Computed values

HgZnSSe [P3m1] was studied in SevenNet-l3i5 (machine-learned potential), where its atomic volume equals 25 Å³ per atom.
Within DFT-PBE, rhombohedral Mg2 O6 Si1 Sn1 [R3] is found to have an atomic volume of 10 Å³ per atom.
SnPb2SeTe2 [P-3m1] was studied in DFT-r2SCAN, where its atomic volume equals 32 Å³ per atom.
wurtzite lithium fluoride [P63mc] (-2% isotropic strain within the (0001) plane) was studied in WC, where its atomic volume equals 10 Å³ per atom. In the lab, unstrained LiF (Fm-3m) shows a volume of 8.17 Å³/atom (diffraction).
cubic B1 Co6 Mo6 [Fd-3m] was studied in DFT-PBE, where its atomic volume equals 12 Å³ per atom.
rhombohedral ordered InP0.5As0.5 [R3m] (+2.4% isotropic strain within the (0001) plane) was studied in PET-OMAD-S (machine-learned potential), where its atomic volume equals 28 Å³ per atom.
Within DFT-PBEsol, orthorhombic Ge2 O6 Si1 Zr1 [Pmm2] (P = 3 GPa) is found to have an atomic volume of 12 Å³ per atom.
Within DFT-PBE, Mn2ZrTiO6 [R3] is found to have an atomic volume of 12 Å³ per atom.